At the HSE06 hybrid DFT level, AlCoIrTi [F4̄3m, no. 216] (remark: doubtful: it includes the strain energy of another functional's geometry) shows a formation energy from the elements of -1.07 eV/atom.
According to LAK, CuAg₂PO₄ [P1, no. 1] has a hole effective mass (harmonic mean over directions) of 2.823 m_0.
At the TM level, GaNi₂Co [P4/mmm, no. 123] ((001) biaxial strain, ε∥ = -3%, ε⊥ = 0) shows a magnetic moment per atom of 0.49 μ_B/atom.
At the SCAN level, Al₆YBN₈ [P3m1, no. 156] shows a calculated lowest direct bandgap of 3.065 eV.
According to PET-OMat-S (machine-learned potential), La6MoO12 [R-3] has a lowest q = 0 optical phonon frequency ν_opt (minus sign if imaginary) of 89.52 1/cm.
At the HSE06 hybrid DFT level, Mn3GeTe4 [I-42m] (remark: not the ground state) shows a formation energy from the elements of -0.47 eV/atom.
At the DFT (PBEsol) level, ThSi2-type yttrium disilicide shows a volume of 18.7 Å³ per atom. As measured, YSi2 (P6/mmm) has a volume of 17.53 Å³/atom (diffraction).
At the r2SCAN meta-GGA level, PbIrZr [P6̄2m, no. 189] shows a mass density of 13.52 g/cm³, a mean NN distance of 2.816 Å, an a-axis lattice constant of 7.462 Å, a c-axis lattice parameter of 3.751 Å and a Pb-site bond length averaged over the 4 nearest neighbours of 2.753 Å.